At the LAK level, As5Ga3In2 (space group #44) shows a volume per atom of 26 Å³/atom.
According to PBEsol, Bi2NaO6Ta (space group #146) (R3 order with 46% unlike pairs) has a volume per atom of 14 Å³/atom.
At the PET-OMat-S (machine-learned potential) level, Bi2LaY (space group #123) shows a volume per atom of 35 Å³/atom.
At the PBEsol level, Mg2SeTe3Zn2 (space group #115) shows a volume per atom of 29 Å³/atom.
At the optPBE-vdW level, Al4Co2Ir (space group #166) shows a volume per atom of 14 Å³/atom.
According to HSE06, CaO3Pd (space group #194) (at 12 GPa) has a volume per atom of 12 Å³/atom.
Experiment gives C18H10Cl2N2O4 (P21/c) at ambient pressure a volume of 10.73 Å³/atom (305 K, diffraction). At the rVV10 level, C18H10Cl2N2O4 (space group P21/c) (at 6 GPa) shows a volume per atom of 8 Å³/atom.
According to PET-MAD-S 1.6 (machine-learned potential), CuIn3 (space group #221) has a volume per atom of 21 Å³/atom.
At the MACE-MPA-0 (machine-learned potential) level, CoIrMgSn (space group #216) (+3% biaxial strain in the (110) plane) shows a volume per atom of 16 Å³/atom.
According to HSE06, VCu7 (space group Fm-3m) has a volume per atom of 13 Å³/atom.
Experimentally, C12H14N4O6Zn (P-1) at ambient pressure has a volume of 9.92 Å³/atom (293 K, diffraction). At the rVV10 level, C12H14N4O6Zn (space group #2) (at 2 GPa) shows a volume per atom of 9 Å³/atom.
According to PBEsol, Ba2MnNbO6 (space group Fm-3m) (spins ferromagnetic) has a volume per atom of 13 Å³/atom.
According to r²SCAN+D3(BJ), AlGa7Se5Te3 (space group #156) (-0.75% biaxial strain in the (0001) plane) has a volume per atom of 26 Å³/atom.
According to r²SCAN, Sc2TaC2 (space group C2/c) (-1% biaxial strain in the (001) plane) has a volume per atom of 14 Å³/atom.
According to PET-OMat-S (machine-learned potential), FeCo2Rh (space group C2/m) has a volume per atom of 12 Å³/atom.
At the r²SCAN level, Ni3AgSn2Sb (space group Cm) (-1.5% biaxial strain in the (100) plane) shows a volume per atom of 17 Å³/atom.
At the PET-OMat-S (machine-learned potential) level, Pb5Se4Te (space group #164) shows a volume per atom of 38 Å³/atom.
According to HSE06, Al2CaP2 (space group #194) has a volume per atom of 21 Å³/atom.
At the HSE06 level, LaO4Y2 (space group #63) (-0.75% biaxial strain in the (001) plane) shows a volume per atom of 15 Å³/atom.
According to PBEsol, CoFe2Pd (space group #65) (+0.5% biaxial strain in the (001) plane) has a volume per atom of 12 Å³/atom.
At the r²SCAN level, As2HfPb2Zr3 (space group #187) shows a volume per atom of 23 Å³/atom.
According to PBEsol, CrNV (space group #162) has a volume per atom of 10 Å³/atom.
At the r²SCAN level, Cu4HfSi4Ti2 (space group #44) (-0.5% biaxial strain in the (010) plane) shows a volume per atom of 14 Å³/atom.
According to HISS, F6MgTi (space group #148) has a volume per atom of 14 Å³/atom.